Q: What does rev-vdW-DF2 give for MoSSe in P3m1, #156 (remark: without LO-TO splitting)?
A: The highest-frequency Γ mode without LO–TO splitting is 377 cm^-1.
Measurements on MoSSe (Janus 2H-type monolayer, P3m1) find a highest zone-centre phonon of 444 cm⁻¹ (monolayer, 10 K, Raman).

Task: estimate the DFT-PBEsol result for Ge$_2$Sb$_2$Te$_5$ (GST-225) in Cm, #8 ((001) biaxial strain, ε = +3%).
Answer: calculated bandgap 0.00 eV
Experiment gives unstrained Ge2Sb2Te5 (amorphous) an optical gap of 0.7 eV (optical absorption).

Task: estimate the TPSS result for InAlB$_2$Sb$_4$ in Cm, #8 ((001) biaxial strain, ε = -3%).
Answer: near-Fermi-level density of states (DOS, window half-width ≈ 0.2 eV) 0.148 states/eV per atom

Q: What does GW (G0W0 from PBE) give for ordered Ge$_{0.5}$Sn$_{0.5}$O$_2$ in P$\bar{4}$m2, #115?
A: The calculated direct gap E$_g$,dir is 1.762 eV.

Q: What does DFT (LDA) give for TiGeO$_4$ in Pnc2, #30?
A: The calculated direct gap E$_g$,dir is 2.541 eV.

Task: estimate the PET-OMat-S+D3(BJ) (machine-learned potential) result for Sb$_2$Se$_2$Te in R$\bar{3}$m, #166 (+3% biaxial strain in (0001), no Poisson relaxation) (remark: without LO-TO splitting).
Answer: highest-frequency Γ mode without LO–TO splitting 167 cm^-1

Task: estimate the PET-MAD-S 1.6 (machine-learned potential) result for NbZrC$_2$ in P4/mmm, #123.
Answer: minimum optical phonon frequency ω$_{min}$ at the Γ point (imaginary modes negative) 192.9 cm^-1

Task: estimate the MACE-MPA-0 (machine-learned potential) result for SiO2 in Cm.
Answer: mean atomic volume 19.3 Å^3/atom
When it is measured, the volume is 18.43 Å³/atom (298 K, diffraction).

Q: What does MS2 give for a two-dimensional (2D) nanosheet of ordered Sn$_{0.5}$Ge$_{0.5}$S (remark: doubtful: it includes the strain energy of another functional's geometry)?
A: The ΔE$_f$ is -0.32 eV atom⁻¹.

Q: What does HSE06@PBE give for AlB$_5$As$_6$ in P$\bar{6}$m2, #187?
A: The calculated bandgap is 0.97 eV.

Q: What does PBE+D3(BJ) give for NbMo$_3$S$_7$Se in P3m1, #156 ((0001) biaxial strain, ε = +0.5%)?
A: The lattice parameter a is 3.218 Å, the length of lattice vector c is 24.09 Å, the D$_{calc}$ is 5.258 g/cc, the average nearest-neighbour interatomic distance is 2.430 Å, the shortest Nb nearest-neighbour distance is 2.447 Å and the longest Nb–neighbour distance in the first coordination sphere is 2.448 Å.

Q: What does PET-MAD-S 1.6 (machine-learned potential) give for Si$_5$C$_3$ in Cm, #8?
A: The mean atomic volume is 12.2 Å^3/atom.

Task: estimate the DFT (LDA) result for In$_2$Mn$_2$N$_3$Cl$_3$ in P$\bar{6}$m2, #187 (remark: doubtful: it includes the strain energy of another functional's geometry).
Answer: ΔE$_f$ -0.32 eV atom⁻¹

Q: What does DFT-PBEsol give for Cu$_3$Ni$_3$In$_2$Sb$_2$ in Pmm2, #25 (-3.6% biaxial strain in (001), no Poisson relaxation)?
A: The strain energy per atom is 38.17 meV atom⁻¹ and the half-trace of the in-plane stress tensor (compression negative) is -11.46 GPa.

Q: What does DFT (LDA) give for RhIr$_3$O$_8$ in Cmmm, #65 (+2% biaxial strain in (001), no Poisson relaxation)?
A: The near-Fermi-level density of states (DOS, window half-width ≈ 0.4 eV) is 0.495 states/eV per atom and the half-trace of the in-plane stress tensor (compression negative) is 11.43 GPa.

Task: estimate the DFT-PBEsol result for HfMoAs$_2$O$_2$ in C2/m, #12.
Answer: near-Fermi-level density of states (DOS, window half-width ≈ 0.4 eV) 0.311 states/eV per atom

Task: estimate the DFT-HSE06 result for YLuO$_3$ in R3c, #161.
Answer: calculated bandgap 6.04 eV

Q: What does DFT-PBEsol give for CoNi$_3$Ge$_2$Si$_2$ in Pm, #6 ((001) biaxial strain, ε = +1.5%)?
A: The longest Ge–neighbour distance in the first coordination sphere is 2.794 Å and the strain along the (001) plane normal is -1.454 %.

Q: What does DFT-PBE give for NaLiTa2O6 in Pmm2?
A: The electron band mass is 0.48 m_e.

Q: What does PET-MAD-S 1.6 (machine-learned potential) give for alpha-cesium lead triiodide?
A: The polycrystalline shear modulus in the Voigt-Reuss-Hill approximation is 7.17 GPa, the E$_{Hill}$ is 18.64 GPa, the C11 is 37.37 GPa, the C12 is 4.51 GPa, the C44 is 3.80 GPa and the Poisson's ratio (Hill) is 0.299.

Task: estimate the DFT-PBEsol result for wurtzite GaN in P63mc (-0.5% biaxial strain in the (0001) plane) (remark: without LO-TO splitting).
Answer: highest-frequency Γ mode without LO–TO splitting 682 cm^-1
Experimentally, unstrained GaN (P63mc) has a highest zone-centre phonon of 692 cm⁻¹ (300 K, inelastic x-ray scattering).

Task: estimate the DFT-PBEsol result for FeCo$_3$ in Cmmm, #65 ((001) biaxial strain, ε = +2.4%).
Answer: net magnetic moment μ 1.88 Bohr magnetons per atom

Task: estimate the MACE-MPA-0 (machine-learned potential) result for rock-salt hafnium mononitride.
Answer: compression modulus 283 GPa
Experiment gives it a bulk modulus of 306 GPa (rock salt).

Q: What does EAM (force field) give for AgAl$_3$ in I4/mmm, #139?
A: The mean atomic volume is 16.7 Å^3/atom.

Task: estimate the WC result for MnCo$_3$ in P$\bar{6}$m2, #187.
Answer: calculated bandgap 0.00 eV

Q: What does rigid-ion Morse (force field) give for SrTiO$_3$ (STO) in Amm2, #38 (remark: doubtful)?
A: The mean atomic volume is 12.1 Å^3/atom.
Experiment gives SrTiO3 (Pm-3m) a volume of 11.85 Å³/atom (diffraction).

Task: estimate the DFT-PBE result for RePt$_3$S$_6$Se$_2$ in P2/m, #10.
Answer: near-Fermi-level density of states (DOS, window half-width ≈ 0.4 eV) 0.398 states/eV per atom, degree of spin polarisation around E$_F$ -0.40 % and highest spin magnetic moment among all atomic sites 1.069 Bohr magnetons

Task: estimate the GLLB-SC result for PbSiO3 in Pm-3m (+0.8% biaxial strain in the (111) plane).
Answer: hole effective mass (harmonic mean over directions) 0.623 m_e

Task: estimate the DFT-PBEsol result for SnSi$_2$CGe$_2$ in Imm2, #44.
Answer: lattice parameter a 3.614 Å, b-axis lattice constant 3.837 Å, length of lattice vector c 16.45 Å, D$_{calc}$ 4.835 g/cc, average nearest-neighbour interatomic distance 2.226 Å and shortest C nearest-neighbour distance 2.030 Å

Task: estimate the rev-vdW-DF2 result for GaAlBN$_3$ in Cm, #8 (at a pressure of 4 GPa) (remark: doubtful).
Answer: hole effective mass (harmonic mean over directions) 0.872 m_e

Task: estimate the PBE+D3(BJ) result for ordered GaSe$_{0.5}$S$_{0.5}$ in R3m, #160 (at a pressure of 1.5 GPa).
Answer: mean atomic volume 22.1 Å^3/atom

Task: estimate the SevenNet-l3i5 (machine-learned potential) result for HfZr3O8 in Pmm2 (+0.5% biaxial strain in the (010) plane).
Answer: strain energy per atom 0.405 meV atom⁻¹ and half-trace of the in-plane stress tensor (compression negative) 1.095 GPa